{"formula": "1T-TiS2", "sg": "P-3m1", "xc": "vdW-DF3-opt2", "magnetic moment [μ_B/atom]": 0.0}
{"formula": "GaSrLiH6", "sg": "F-43m, #216", "xc": "the Wannier-Mott model (on r2SCAN's masses and permittivity)", "Wannier–Mott exciton Rydberg energy Ry* [eV]": 0.237, "Wannier-Mott exciton radius [Å]": 7.4}
{"formula": "RuTcTi2", "sg": "P4/mmm, #123", "xc": "DFT-r2SCAN", "ρ(300 K) for 8 nm × 8 nm wire from r2SCAN [μΩ cm]": 20.7}
{"formula": "SnNa2As2", "sg": "I-42d, #122", "xc": "r2SCAN+rVV10", "calculated minimum vertical gap between the valence and conduction bands [eV]": 1.02}
{"formula": "Sc2CBr2", "sg": "P-3m1, #164", "xc": "HSE06+D3", "calculated band gap [eV]": 1.4}
{"formula": "ThSeS", "sg": "P42/mmc, #131", "xc": "DFT-r2SCAN", "effective mass of electrons [m₀]": 0.90}
{"formula": "Sn2KF5", "sg": "P-1, #2", "xc": "the Bethe-Salpeter equation (on r2SCAN's bands)", "Eb^BSE (lowest singlet exciton) [eV]": 1.078, "splitting between the lowest singlet and the lowest bright exciton [meV]": 165, "first bright exciton's total oscillator strength [per nm³]": 3.56, "oscillator strength of the first bright exciton along its strongest polarization direction [per nm³]": 10.7, "exciton singlet–triplet splitting [meV]": 758.1}
{"formula": "P2O3S2", "sg": "R3, #146", "xc": "DFT-r2SCAN", "enthalpy of formation [eV per atom]": -1.3}
{"formula": "HgAs2O6", "sg": "P-31m, #162", "xc": "r2SCAN+rVV10", "theoretical density [g/cm^3]": 7.25, "ΔE vs. competing phases [meV per atom]": -71, "atomization energy per atom [eV per atom]": 3.87}
{"formula": "Lu2BiO2", "sg": "I4/mmm", "xc": "r2SCAN+rVV10", "intermediate principal plasma energy normalized to the largest": 1}
{"formula": "rock-salt CsF", "sg": "Fm-3m", "xc": "DFT-r2SCAN", "remark": "without LO-TO splitting", "top zone-centre optical mode [1/cm]": 124, "measured": "CsF (Fm-3m): highest zone-centre phonon = 127 cm⁻¹ (film, far-infrared transmission)"}
{"formula": "BiCl3", "sg": "Cmcm", "xc": "r2SCAN+D4", "enthalpy of formation [eV per atom]": -1.2, "measured": "BiCl3 (phase not stated): formation enthalpy = -90.5 kcal/mol (298 K)"}
{"formula": "Bi2Te3", "sg": "C2/m, #12", "xc": "DFT-HSE06", "calculated band gap [eV]": 0.9, "measured": "Bi2Te3 (rhombohedral tetradymite, R-3m): band gap = 0.13 eV (earlier experiments)"}
{"formula": "Al3ScO6", "sg": "Cm, #8", "xc": "r2SCAN, of the electrons alone, at long wavelengths", "n": 1.812, "birefringence δ": 0.052}
{"formula": "Cu3GaS4", "sg": "I-42m", "xc": "DFT-r2SCAN", "energy width ΔE of the transparent range above the lowest plasmon resonance [eV]": 0.41, "energy width of the hyperbolic regime [eV]": 0.00, "metric chroma (C*)": 16, "CIE 1976 lightness (L*)": 30, "a* (+ red, − green)": 14, "b* value": -9}
{"formula": "Mo2LuKO8", "sg": "P-3m1, #164", "xc": "DFT-r2SCAN", "enthalpy of formation [eV per atom]": -2.6}
{"formula": "In2Ca3N4", "sg": "C2/m, #12", "xc": "DFT-r2SCAN", "calculated band gap [eV]": 1.0}
{"formula": "ZrNiTe5", "sg": "Cmcm, #63", "xc": "r2SCAN+rVV10", "magnetic moment [μ_B/atom]": 0.0}
{"formula": "NH4LiCl2", "sg": "Pna21, #33", "xc": "DFT-PBEsol", "V/N [Å³ per atom]": 15}
{"formula": "K2MoO4", "sg": "C2/m", "xc": "DFT-HSE06", "calculated band gap [eV]": 5.9}
{"formula": "WTeO5", "sg": "P21, #4", "xc": "r2SCAN+rVV10", "enthalpy of formation [eV per atom]": -1.8}
{"formula": "CaLa2Bi2Te3", "sg": "I4/mmm", "xc": "DFT-r2SCAN", "magnetic moment [μ_B/atom]": 0.0}
{"formula": "YSc3Ge4", "sg": "Pmm2", "xc": "DFT-r2SCAN", "enthalpy of formation [eV per atom]": -0.9}
{"formula": "HgCN2", "sg": "P21/c", "xc": "r2SCAN+D4", "calculated minimum vertical gap between the valence and conduction bands [eV]": 2.48}